First-principles data

- HfTaSe4 (hafnium tantalum selenide) (space group P2/m): rev-vdW-DF2 formation energy per atom -1.10 eV per atom
- Al3 As4 Ga2 Sb1 (space group R3m): optB88-vdW (remark: doubtful: it includes the strain energy of another functional's geometry) formation energy per atom -0.43 eV per atom
- LaYSc2O6 (lanthanum yttrium scandium oxide) (space group R3): DFT (PBEsol) formation energy per atom -3.46 eV per atom
- ferroelectric LiNbO3 (space group R3c): MACE-MPA-0+D3(BJ) (machine-learned potential) formation energy per atom -2.68 eV per atom [observed: formation enthalpy = -1365.2 kJ/mol (hexagonal, 298 K)]
- intermetallic Co3Pd (space group Imm2): DFT (PBEsol) formation energy per atom 0.08 eV per atom
- α-NaFeO2-type KBiS2: LAK (remark: doubtful: it includes the strain energy of another functional's geometry) formation energy per atom -0.96 eV per atom
- Ca2Ti2MnO8 (calcium titanium manganese oxide) (space group C2/m): r2SCAN meta-GGA (remark: doubtful: it includes the strain energy of another functional's geometry) formation energy per atom -3.13 eV per atom
- PtAs2 (space group P-3m1): r2SCAN meta-GGA formation energy per atom -0.20 eV per atom [observed: PtAs2 (Pa-3): formation enthalpy = -176 kJ/mol (give or take 0.051, at 298 K, from decomposition pressures by torsion effusion)]
- Ca3MgCl8 (calcium magnesium chloride) (space group C2/m): PET-MAD-S 1.6+D3(BJ) (machine-learned potential) formation energy per atom -2.63 eV per atom
- intermetallic Ni6Cu2AgIn3 (space group P-6m2): PET-OMat-S (machine-learned potential) formation energy per atom 0.09 eV per atom
- MoReS4 (space group Cc), sheet, 1 layer: DFT-LDA (remark: doubtful: it includes the strain energy of another functional's geometry) formation energy per atom -0.80 eV per atom
- NaLiY2S4 (space group C2/m): PET-OMat-S (machine-learned potential) formation energy per atom -1.87 eV per atom
- intermetallic Na3Sn (space group I4/mmm): DFT (PBEsol) formation energy per atom -0.15 eV per atom
- Ge1 Li18 Si7 (space group P3m1): PW91 formation energy per atom -0.28 eV per atom
- FeSe (iron selenide) (space group P4/nmm): revPBE (remark: doubtful: it includes the strain energy of another functional's geometry) formation energy per atom -0.03 eV per atom [observed: formation enthalpy = -75.3 kJ/mol (298 K)]
- Si2GeN4 (space group I-42d): DFT (PBEsol) (remark: doubtful: it includes the strain energy of another functional's geometry) formation energy per atom -0.83 eV per atom
- SrIn2Al2 (space group Imm2): DFT (PBE) formation energy per atom -0.22 eV per atom
- intermetallic MgIn2 (space group C2/m): DFT (PBEsol) formation energy per atom -0.08 eV per atom
- SnGe3 (space group R3m): DFT-LDA (remark: doubtful: it includes the strain energy of another functional's geometry) formation energy per atom 0.06 eV per atom
- Sn2Ge2SeS2Te (space group Pm): rev-vdW-DF2 formation energy per atom -0.33 eV per atom
- Li1 Sb1 Se2 (space group P2_1/m): PET-OMat-S (machine-learned potential) (remark: doubtful) formation energy per atom -0.62 eV per atom
- In2PSb (space group R3m): DFT (PBE) formation energy per atom -0.12 eV per atom
- Ca2BrCl3 (space group Pm): PET-OMat-S (machine-learned potential) formation energy per atom -2.49 eV per atom
- Mg1 O3 Si1 (space group R32): DFT (PBE) formation energy per atom -2.62 eV per atom [observed: Mg1 O3 Si1 (Pbca): formation enthalpy = -1546 kJ/mol, or -3.204 eV/atom (298.15 K, critical evaluation of calorimetric and phase-equilibrium data)]
- Hg2ZnSeTe2 (space group Imm2): PBE+D3(BJ) (remark: doubtful: it includes the strain energy of another functional's geometry) formation energy per atom -0.21 eV per atom
- Ta4NbC5 (tantalum niobium carbide) (space group C2/m): r2SCAN meta-GGA (remark: doubtful: it includes the strain energy of another functional's geometry) formation energy per atom -0.74 eV per atom
- Pb3HfZrTiO9 (space group P3m1): DFT (PBE) (remark: doubtful: it includes the strain energy of another functional's geometry) formation energy per atom -2.40 eV per atom
- H3 O3 Y1 (space group P6_3/m): DFT-LDA formation energy per atom -2.30 eV per atom [observed: formation enthalpy = -337.6 kcal/mol, or -2.091 eV/atom (298 K)]
- Pt3 S4 Se2, nanosheet: r2SCAN meta-GGA (remark: doubtful: it includes the strain energy of another functional's geometry) formation energy per atom -0.44 eV per atom
- WMoTe4 (space group Pmmn), sheet, 1 layer: r2SCAN+rVV10 (remark: doubtful: it includes the strain energy of another functional's geometry) formation energy per atom -0.09 eV per atom
- C2 Ge1 Si2 Sn1 (space group P3m1): PET-OMAD-S (machine-learned potential) formation energy per atom 0.36 eV per atom
- Ba4BiSb (barium bismuth antimonide) (space group I4mm): PET-MAD-S 1.6 (machine-learned potential) formation energy per atom -1.08 eV per atom